DFT results

Q: What does PBE+D3(BJ) give for Ga₂Al₄As₃Sb₃ (Cm) (under biaxial strain of -0.75% in the (100) plane) (remark: doubtful)?
A: The orientationally averaged effective hole mass (harmonic average) is 0.147 m_e.

Q: What does DFT-PBE give for 4H-Si?
A: The electron effective mass is 0.33 m_e.
As measured, Si (Fd-3m) has an electron mass of 0.26 mₑ (a conductivity mass).

Q: What does DFT-PBEsol give for Sr₂ZnN₂ (I4/mmm)?
A: The a is 3.826 Å, the cell length c is 12.71 Å, the ρ is 4.793 g/cm3, the avg. NN distance rNN is 2.102 Å, the shortest Zn nearest-neighbour distance is 1.824 Å and the d_max from Zn to its first coordination shell is 1.824 Å.
Experiment gives it a = 3.857, c = 12.935 Å (diffraction).

Task: estimate the DFT-PBE result for CoAg (R3̄m) (under 12 GPa).
Answer: cell volume per atom 13 Å³ per atom

Q: What does DFT-PBEsol give for an isolated sheet of GaSBr (under an in-plane biaxial strain of +1%) (remark: doubtful)?
A: The electron effective mass is 0.33 m_e.

Task: estimate the DFT-PBEsol result for InFeO₃ (P6₃/mmc) (under biaxial strain of -3% in the (0001) plane).
Answer: cell volume per atom 11 Å³ per atom
Experiment gives unstrained InFeO3 (P63/mmc) a volume of 11.67 Å³/atom (296 K, diffraction).

Task: estimate the PET-OMAD-S (machine-learned potential) result for Cd3SSeTe (P3m1) (-3% biaxial strain in the (11-20) plane).
Answer: ΔE vs. the undeformed cell 12.06 meV per atom and ⟨σ∥⟩ (tension positive) -2.222 GPa

Q: What does DFT-r2SCAN give for Mo2RuCuAl8 (Pmm2) (+1% biaxial strain in the (001) plane)?
A: The density of states N(E) averaged over approximately EF ± 0.4 eV is 0.442 states/eV per atom, the ΔE vs. the undeformed cell is 3.408 meV per atom and the ⟨σ∥⟩ (tension positive) is 3.021 GPa.